{"compound": "CdS", "space_group": "Pm-3n, cubic", "method": "PBE", "ρ [g/cm³]": 3.73, "atomisation energy per atom [eV atom⁻¹]": 2.49, "expt.": "CdS (P63mc): density 4.9 g/cm³, cohesive energy 2.85 eV per atom (Born-Haber cycle)"}
{"compound": "RhNb6", "space_group": "Cmmm, orthorhombic", "method": "PBE", "V/N [Å³ per atom]": 18.1}
{"compound": "wurtzite-derived Mg2PN3", "method": "HSE06", "computed VBM–CBM gap [eV]": 5.09, "expt.": "band gap 5.3 eV (powder, N K-edge X-ray emission and absorption spectroscopy)"}
{"compound": "delafossite ScAgO2", "space_group": "R-3m, rhombohedral", "method": "r²SCAN+rVV10", "magnetic moment per atom [Bohr magnetons per atom]": 0.00}
{"compound": "Mo2RuSe4", "space_group": "P1, triclinic", "method": "r2SCAN", "ρ [g/cm³]": 6.64, "energy relative to competing phases [meV/atom]": 48, "atomisation energy per atom [eV atom⁻¹]": 4.58}
{"compound": "Cr3O5HF", "space_group": "Cm, monoclinic", "method": "r2SCAN", "remark": "the magnetic order is undecided", "maximum local magnetic moment [μB]": 2.20, "spontaneous magnetization [T]": 0.99, "magnitude of the spin polarization at the Fermi level [%]": 100, "E(lowest non-FM order) − E(FM) [meV per magnetic atom]": 3}
{"compound": "Sn3MgBr8", "space_group": "R-3m, rhombohedral", "method": "HSE06", "computed VBM–CBM gap [eV]": 2.81}
{"compound": "WTe2", "space_group": "P21/m, monoclinic", "method": "r²SCAN+D4", "magnetic moment per atom [Bohr magnetons per atom]": 0.00}